{"compound": "trigonal InGaAlAs3", "space_group": "No. 156", "system": "(0001) biaxial strain, ε_∥ = -4.5%, ε_⊥ = 0", "method": "B3LYP", "calculated E_g (direct) [eV]": 1.263}
{"compound": "Si5Ge3", "space_group": "P-43m", "system": "at 1 GPa", "method": "GW (G0W0 from PBE)", "calculated E_g (direct) [eV]": 0.891}
{"compound": "rhombohedral Cs4HfZrI12", "space_group": "No. 166", "system": "under biaxial strain of -1% in the (10-10) plane", "method": "PBEsol", "calculated E_g (direct) [eV]": 1.694}
{"compound": "trigonal ordered Mg0.5Zn0.5O", "space_group": "No. 156", "system": "under biaxial strain of +0.5% in the (0001) plane", "method": "GW (G0W0 from PBE)", "calculated E_g (direct) [eV]": 3.083, "measured": "Mg0.5Zn0.5O (alloy, P63mc): band gap 4.5 eV (film)"}
{"compound": "Te2TiO6", "space_group": "P21/c", "method": "PW91", "calculated E_g (direct) [eV]": 2.893}
{"compound": "monoclinic MgScGaSnN4", "space_group": "No. 6", "method": "GW (G0W0 from PBE)", "calculated E_g (direct) [eV]": 2.234}
{"compound": "tetragonal WO3", "space_group": "P4/ncc", "system": "+3% uniaxial strain along [110], other dimensions held", "method": "PBEsol", "calculated E_g (direct) [eV]": 0.564, "measured": "unstrained WO3 (P21/c): smallest direct gap 3.5 eV (direct optical gap, photoelectrochemical)"}
{"compound": "orthorhombic Pb2TiSnO6", "space_group": "No. 25", "system": "under biaxial strain of +0.75% in the (001) plane", "method": "LDA", "calculated E_g (direct) [eV]": 2.140}
{"compound": "t-hafnium dioxide", "method": "GW (G0W0 from LDA)", "calculated E_g (direct) [eV]": 6.650, "measured": "HfO2 (monoclinic, P21/c): smallest direct gap 5.61 eV (powder, 300 K, diffuse reflectance)"}
{"compound": "orthorhombic ordered W0.5Mo0.5O3", "space_group": "No. 26", "system": "(001) biaxial strain, ε_∥ = +1.5%, ε_⊥ = 0", "method": "rev-vdW-DF2", "calculated E_g (direct) [eV]": 2.495}
{"compound": "CuCl", "space_group": "Fm-3m", "method": "GFN1-xTB (tight binding)", "calculated E_g (direct) [eV]": 1.769, "measured": "CuCl (F-43m): band gap 3.39 eV (low temperature, exciton energy plus binding energy, exciton spectroscopy)"}
{"compound": "CuAu-ordered Al0.5In0.5As", "method": "HSE06", "calculated E_g (direct) [eV]": 1.400}
{"compound": "vacancy-ordered double perovskite Rb2TeCl6", "space_group": "Fm-3m", "method": "GW (G0W0 from PBEsol)", "calculated E_g (direct) [eV]": 4.337}
{"compound": "cubic ordered GaAs0.25P0.75", "space_group": "No. 215", "method": "GW (G0W0 from PBE)", "calculated E_g (direct) [eV]": 1.797}
{"compound": "cubic PtSTe", "space_group": "No. 216", "method": "WC", "calculated E_g (direct) [eV]": 0.758}
{"compound": "orthorhombic SiTeO4", "space_group": "No. 65", "method": "rSCAN", "calculated E_g (direct) [eV]": 0.995}